{"formula": "In5GaAlN7", "sg": "R3m", "case": "-1.2% biaxial strain in the (0001) plane", "xc": "GFN1-xTB (tight binding)", "volume [Å³/atom]": 16}
{"formula": "hexagonal Re3N", "sg": "P-6m2, #187", "xc": "PBEsol", "remark": "doubtful: the k-mesh, or the interpolation on it, may be too coarse", "density of states within about 0.2 eV of the Fermi level [states/eV per atom]": 0.437, "mean Fermi velocity [10⁵ m/s]": 6.082}
{"formula": "trigonal HgCdBeSe3", "sg": "P3m1, #156", "xc": "PBEsol", "remark": "doubtful: the gap is so narrow that the bands may be inverted", "electron effective mass [m_e]": 0.04}
{"formula": "orthorhombic Ti2ZrHfO8", "sg": "Pmm2, #25", "xc": "B3LYP+D3(BJ)", "calculated smallest direct gap [eV]": 4.084}
{"formula": "rhombohedral CuSbOS", "sg": "R3m, #160", "xc": "PBE", "remark": "doubtful", "hole mass (harmonic mean over directions) [m_e]": 0.566}
{"formula": "Ti3Co2Al2", "sg": "C2/m", "case": "+1.5% biaxial strain in the (001) plane", "xc": "PBE", "density of states within about 0.2 eV of the Fermi level [states/eV per atom]": 0.903}
{"formula": "tetragonal MoWO6", "sg": "P4/mmm, #123", "xc": "PBE", "volume [Å³/atom]": 14}
{"formula": "orthorhombic PdIrGe2", "sg": "Pmc21, #26", "xc": "r2SCAN", "formation energy [eV/atom]": -0.4}
{"formula": "rhombohedral MgPb6Se7", "sg": "R-3m, #166", "xc": "MACE-MPA-0 (machine-learned potential)", "bulk modulus [GPa]": 46}
{"formula": "B1 lutetium nitride", "xc": "PET-MAD-S 1.6 (machine-learned potential)", "remark": "without LO-TO splitting", "highest zone-center phonon [cm-1]": 322, "lab value": "LuN (Fm-3m): highest zone-centre phonon = 273 cm⁻¹ (film, far-infrared FTIR)"}
{"formula": "orthorhombic Ti3ZrN4", "sg": "Cmmm, #65", "case": "+0.8% biaxial strain in the (001) plane", "xc": "r2SCAN", "volume [Å³/atom]": 10}
{"formula": "HfWN2", "sg": "P-6m2", "case": "+2.4% biaxial strain in the (0001) plane", "xc": "SevenNet-0 (machine-learned potential)", "volume [Å³/atom]": 11}
{"formula": "rock-salt CaSe", "sg": "Fm-3m", "xc": "PBE", "calculated band gap [eV]": 2.1, "lab value": "band gap = 3.85 eV"}
{"formula": "cubic lead titanate", "xc": "PBEsol+U", "volume [Å³/atom]": 12, "lab value": "PbTiO3 (P4mm): volume = 12.67 Å³/atom (158 K, diffraction)"}
{"formula": "monoclinic Ti4Se5Te3", "sg": "Pm, #6", "xc": "PBE+D3(BJ)", "volume [Å³/atom]": 23}
{"formula": "orthorhombic Ga2W2BC", "sg": "Amm2, #38", "xc": "PET-MAD-S 1.6 (machine-learned potential)", "lowest optical phonon at the zone centre (negative if imaginary) [cm⁻¹]": 24.86}
{"formula": "CuPt-ordered GaInAs2", "case": "+0.5% biaxial strain in the (0001) plane", "xc": "PET-OMAD-S (machine-learned potential)", "volume [Å³/atom]": 26}
{"formula": "cubic manganese telluride", "sg": "Fm-3m, #225", "xc": "rVV10", "remark": "not the ground state", "density of states within about 0.2 eV of the Fermi level [states/eV per atom]": 0.788, "mean Fermi velocity [10⁵ m/s]": 4.600, "spin polarisation near the Fermi level [%]": -31.70, "largest spin moment on one atom [μB]": 4.028, "lab value": "MnTe (P63/mmc): ordered moment = 4.35 μB (single crystal, for Mn, single-crystal neutron diffraction at 90 K)"}
{"formula": "tetragonal AlAgRe2", "sg": "P4/mmm, #123", "xc": "r2SCAN", "density of states within about 0.2 eV of the Fermi level [states/eV per atom]": 0.900, "mean Fermi velocity [10⁵ m/s]": 4.223}
{"formula": "rock salt indium nitride", "xc": "LAK", "calculated smallest direct gap [eV]": 1.284, "lab value": "InN (wurtzite, P63mc): band gap = 0.7 eV (298 K, approximate)"}
{"formula": "Pb2SSe", "case": "freestanding sheet", "xc": "HSE06@PBE", "calculated band gap [eV]": 1.8}
{"formula": "novgorodovaite (CaCH2O3Cl)", "case": "+1% biaxial strain in the (001) plane", "xc": "r2SCAN", "longest distance from C to its first shell of neighbours [Å]": 1.262, "strain normal to the (001) plane [%]": -0.703}
{"formula": "Ti2PdNiSi4", "sg": "Pm", "xc": "r2SCAN", "volume [Å³/atom]": 14}
{"formula": "rhombohedral AlScN2", "sg": "R-3m, #166", "xc": "r2SCAN", "volume [Å³/atom]": 10}
{"formula": "2H-SnS2", "sg": "P-3m1", "case": "+5.4% shear strain between [1-100] and [0001]", "xc": "vdW-DF-cx", "calculated band gap [eV]": 0.9, "lab value": "unstrained SnS2 (2H, P-3m1): band gap = 2.2 eV (indirect)"}
{"formula": "trigonal NbTaN2", "sg": "P3m1, #156", "xc": "PET-MAD-S 1.6 (machine-learned potential)", "volume [Å³/atom]": 13}
{"formula": "orthorhombic NbTaP2", "sg": "Imm2, #44", "xc": "PBE", "remark": "without LO-TO splitting", "highest zone-center phonon [cm-1]": 392}
{"formula": "orthorhombic NbFeLiO4", "sg": "Imma, #74", "case": "+2.4% uniaxial strain along [100]", "xc": "PET-OMat-S (machine-learned potential)", "energy relative to the unstrained cell [meV/atom]": 1.847, "uniaxial stress, positive in tension [GPa]": 2.012}
{"formula": "orthorhombic Ni2CoSi6", "sg": "Immm, #71", "case": "+2.25% biaxial strain in the (001) plane", "xc": "PBE", "density of states within about 0.2 eV of the Fermi level [states/eV per atom]": 0.163}
{"formula": "hexagonal NiCoRu2", "sg": "P-6m2, #187", "xc": "PET-OMat-S (machine-learned potential)", "bulk modulus [GPa]": 233}
{"formula": "Ruddlesden-Popper Ba2PbO4", "sg": "I4/mmm", "case": "+3.6% shear strain between [001] and [110]", "xc": "HSE06@PBE", "calculated band gap [eV]": 2.2, "lab value": "unstrained Ba2PbO4 (I4/mmm): band gap = 1.45 eV (powder, diffuse reflectance)"}
{"formula": "orthorhombic SnHf2SiO8", "sg": "Cmm2, #35", "xc": "mBJ", "electron effective mass [m_e]": 0.57}